At the SevenNet-l3i5 (machine-learned potential) level, the magnesium cadmium telluride MgCd5Te6 (space group C222) shows a volume of 36.0 Å³ per atom. According to HSE06, Nb2TiAu2 intermetallic (space group I4/mmm) has a volume of 17.3 Å³ per atom. At the LDA level, ScCu2AlO4 (space group P-3m1) shows a volume of 10.9 Å³ per atom. According to BEEF-vdW, CdAl4P4S (space group R3m) has a volume of 21.7 Å³ per atom. According to r2SCAN, the gold antimonide Au2Sb (space group P63/mmc) has a volume of 21.9 Å³ per atom. At the PET-OMat-S (machine-learned potential) level, TaNbNi4Al6 (space group I4/mmm) shows a volume of 13.6 Å³ per atom. According to AM05, CsLiSO4 (space group F-43m) has a volume of 17.3 Å³ per atom. As measured, CsLiSO4 (Pnma) has a volume of 16.19 Å³/atom (diffraction). According to MS-B86bl, TaVRh2 (space group P4/mmm) has a volume of 14.5 Å³ per atom. According to rVV10, PbSTe (space group P63mc) has a volume of 29.1 Å³ per atom. According to PBEsol, the strontium indium oxide Sr2In2O5 (space group C2/m) has a volume of 14.7 Å³ per atom. In the lab, Sr2In2O5 (Ima2) shows a volume of 15.46 Å³/atom (diffraction). At the MACE-MPA-0 (machine-learned potential) level, ordered Zn0.5Cd0.5SbP (space group P1) shows a volume of 26.0 Å³ per atom. According to OFR2, Mg2Zr2Li (space group I4/mmm) has a volume of 20.6 Å³ per atom. At the HSEsol level, FePt2Ni intermetallic (space group P4/mmm) (-2.25% uniaxial strain along [001]) shows a volume of 13.3 Å³ per atom. According to HSE06, CsKIn2O2 (space group Cm) has a volume of 26.2 Å³ per atom. According to r2SCAN, monoclinic Ga2S3 (space group Cc) (at 4 GPa) has a volume of 20.2 Å³ per atom. Experimentally, Ga2S3 (Cc) at ambient pressure has a volume of 21.34 Å³/atom (294 K, diffraction). According to LDA, Te2Se (space group P63mc) (+3% uniaxial strain along [1-100]) has a volume of 28.2 Å³ per atom.